{"formula": "ScN(100)/hexagonal BN(0001) heterojunction", "xc": "r2SCAN+rVV10 with HSE06 band edges", "valence offset (film less substrate) [eV]": 2.97, "conduction offset (film less substrate) [eV]": -1.62}
{"formula": "ZrSi2/Ge(110) Schottky junction", "xc": "r2SCAN with HSE06 band edges", "electron barrier [eV]": 0.581, "hole barrier [eV]": 0.0713}
{"formula": "GeS(100) on Bi2O3(010)", "xc": "r2SCAN+rVV10", "work of separation [J/m²]": 0.414, "shortest distance across [Å]": 1.94, "interface dipole [eV]": 1.41}
{"formula": "Au(111) on RbLuO2(0001)", "xc": "r2SCAN+rVV10", "shortest distance across [Å]": 3.34, "interface dipole [eV]": 3.72}
{"formula": "P4/nmm WO3(001) on Fd-3m Si(100)", "xc": "r2SCAN+rVV10", "work of separation [J/m²]": 2.52, "shortest distance across [Å]": 1.68, "interface dipole [eV]": 1.25}
{"formula": "Ta(110) contact to Sb2Se3(100)", "xc": "r2SCAN+rVV10 with HSE06 band edges", "remark": "this method failed a lab check: a barrier's change between two metals on one substrate", "electron barrier [eV]": 0.652, "hole barrier [eV]": 0.689}
{"formula": "Al with Sr in solid solution (550 K)", "xc": "r2SCAN", "free energy of segregation to grain boundaries [eV]": -1.71, "segregation energy at the deepest site [eV]": -2.55, "volume added per dissolved atom [Å³]": 25.8}
{"formula": "Al(100) on RuAs2(101)", "xc": "r2SCAN+rVV10", "shortest distance across [Å]": 2.45, "interface dipole [eV]": -0.318}
{"formula": "cubic CdS(110)/Lu2O3(110) heterojunction", "xc": "r2SCAN+rVV10 with HSE06 band edges", "valence offset (film less substrate) [eV]": 0.955, "conduction offset (film less substrate) [eV]": -2.65}
{"formula": "orthorhombic perovskite-structured NaTaO3(120)–Ni(111) interface", "xc": "r2SCAN+rVV10 with HSE06 band edges", "electron barrier [eV]": 0.502}
{"formula": "P-6m2 MoP(10-10) on Im-3m W(100), fit 3", "xc": "r2SCAN+rVV10", "work of separation [J/m²]": 4.94, "shortest distance across [Å]": 2.32, "contact potential [eV]": 1.05}
{"formula": "K2S(110)/AlAsO4(01-12) heterojunction, fit 2", "xc": "r2SCAN+rVV10 with HSE06 band edges", "valence offset (film less substrate) [eV]": 2.51, "conduction offset (film less substrate) [eV]": -0.365}
{"formula": "junction between ZnCdSe (6.25% Zn) and Hg0.4375Cd0.5Mg0.0625Se on a (001) Zn0.125Cd0.875Se substrate", "xc": "HSE06 with spin–orbit coupling", "electron barrier from the first layer into the second [eV]": -0.486, "hole barrier from the first layer into the second [eV]": -0.221, "theoretical first layer's gap [eV]": 1.41, "theoretical second layer's gap [eV]": 0.701}
{"formula": "Nb2CP MAX phase", "case": "(10-11) slab", "xc": "PBEsol", "surface energy [J/m²]": 2.3}
{"formula": "Na(110) on TaRu(110), fit 4", "xc": "r2SCAN+rVV10", "work of separation [J/m²]": 1.44, "shortest distance across [Å]": 2.88, "contact potential [eV]": -1.83}
{"formula": "R-3m KLaTe2(11-20) on Fd-3m Si(111), fit 3", "xc": "r2SCAN+rVV10", "shortest distance across [Å]": 2.59}
{"formula": "GaAs0.3125P0.6875/Al0.1875Ga0.8125As0.8125P0.1875 on GaAs(001)", "xc": "HSE06 with spin–orbit coupling", "electron barrier from the first layer into the second [eV]": 0.0394, "hole barrier from the first layer into the second [eV]": -0.0118, "theoretical first layer's gap [eV]": 1.66, "theoretical second layer's gap [eV]": 1.68}
{"formula": "cubic Co", "sg": "Fm-3m", "xc": "r2SCAN", "largest atomic moment [μB]": 1.95, "magnetisation [T]": 1.98, "size of the spin polarisation at Fermi level [%]": 59, "lead of parallel spins over the best other order [meV per magnetic atom]": 267, "lab value": "saturation magnetisation = 1.759 T (γ); Co (cubic close-packed (fcc), nanocrystalline, Fm-3m): ordered moment = 1.8 μB (film, 21.6 nm, for Co, 300 K, SQUID magnetometry)"}
{"formula": "K(100) contact to SrHfO3(010)", "xc": "r2SCAN+rVV10 with HSE06 band edges", "remark": "this method failed a lab check: a barrier's change between two metals on one substrate", "electron barrier [eV]": 0.548, "hole barrier [eV]": 5.19}
{"formula": "I4/mmm MoSi2(001) on Pnma YCuS2(100)", "xc": "r2SCAN+rVV10", "shortest distance across [Å]": 2.21, "interface dipole [eV]": -0.0488}
{"formula": "PdIn on AlSb(001)", "xc": "r2SCAN", "interface energy [J/m²]": 0.381}
{"formula": "Fm-3m Li2O(111) on R-3m B6O(0001)", "xc": "r2SCAN+rVV10 with HSE06 band edges", "valence offset (film less substrate) [eV]": 1.29, "conduction offset (film less substrate) [eV]": 5.15}
{"formula": "Zr5Si3/ZnTe(001) Schottky junction", "xc": "r2SCAN", "interface energy [J/m²]": 0.246}
{"formula": "ZrIr3(100) on YNiSb(100)", "xc": "r2SCAN+rVV10", "shortest distance across [Å]": 2.44, "interface dipole [eV]": 1.39}